First-principles data

| Compound | Space group | Case | Method | Remark | Result | experimental value |
|---|---|---|---|---|---|---|
| NaBi2 | Fd-3m, cubic | - | r2SCAN meta-GGA | doubtful | density of states N(E) averaged over approximately EF ± 0.2 eV 0.341 states/eV per atom | - |
| Sc3Al2N5 | C2/m, monoclinic | +3% equibiaxial strain in (100) | PET-OMAD-S (machine-learned potential) | - | E_strain 24.79 meV per atom; ⟨σ∥⟩ (tension positive) 12.35 GPa | - |
| delta-molybdenum mononitride | P6_3mc, hexagonal | - | DFT (PBE) | - | density of states N(E) averaged over approximately EF ± 0.4 eV 0.398 states/eV per atom | - |
| NaGe2 | P-3m1, trigonal | - | DFT (PBEsol) | - | C13 16.16 GPa; C33 33.75 GPa; C44 9.66 GPa; Poisson's ratio (Voigt–Reuss–Hill average) 0.284; longitudinal sound velocity vl (polycrystalline) 3.762 km s⁻¹; isotropic aggregate VS 2.066 km s⁻¹ | - |
| Al2AsSb | P-4m2, tetragonal | - | r2SCAN meta-GGA | doubtful | static dielectric constant ε0 11.1 | - |
| alpha-Sn | Fd-3m | - | r2SCAN meta-GGA | - | mean atomic volume 35.4 A^3/atom | volume 34.19 Å³/atom (diffraction) |
| HfTaCN | P3m1, trigonal | - | SevenNet-l3i5 (machine-learned potential) | - | mean atomic volume 11.6 A^3/atom | - |
| NbWTi2O8 | Immm, orthorhombic | [100] axis strained uniaxially by +1.5% | r2SCAN meta-GGA | - | mean atomic volume 11.1 A^3/atom | - |
| metallic lithium | Fm-3m, cubic | - | DFT (PBEsol) | - | density of states N(E) averaged over approximately EF ± 0.2 eV 0.493 states/eV per atom; ⟨vF⟩ 7.949 10⁵ m/s; isotropically averaged Drude plasma energy 6.704 eV; ρ × λ (directional average) 9.279 10⁻¹⁶ Ω m² | Li (Im-3m): plasma energy 6.4 eV (by fitting optical data) |
| Ag3Zn | Pm-3m | - | DFT (PBE) | - | lowest zone-center optical phonon frequency (negative if imaginary) 93.99 1/cm | - |
| Hf4Se3S5 | Cm, monoclinic | Cm ordered phase, 50% dissimilar pairs | PBE+D3(BJ) | - | mean atomic volume 22.7 A^3/atom | - |
| VTaC2 | R-3m, rhombohedral | +1% equibiaxial strain in (0001) | DFT (PBE) | - | lattice parameter a 3.107 Å; cell length c 14.78 Å; volumetric mass density 10.32 g/cc; mean nearest-neighbour distance 2.160 Å; shortest Ta–X distance (X in the first shell) 2.209 Å; longest center-to-vertex distance in the Ta coordination polyhedron 2.209 Å | - |